Calculations on Sc4CN (space group C2/m, monoclinic) with MACE-MPA-0 (machine-learned potential) yield a volume of 17 Å³/atom.
With EAM (force field), we obtain for Pd4Cu (space group Fmmm, orthorhombic) a volume of 14 Å³/atom.
Calculations on NbS2 (space group Cm, monoclinic) with rVV10 yield a volume of 20 Å³/atom.
With DFT (PBEsol), we obtain for MoSi2-type Ti2Pd (space group I4/mmm, tetragonal) a volume of 16 Å³/atom. Experimentally, Ti2Pd (I4/mmm) has a volume of 16.00 Å³/atom (diffraction).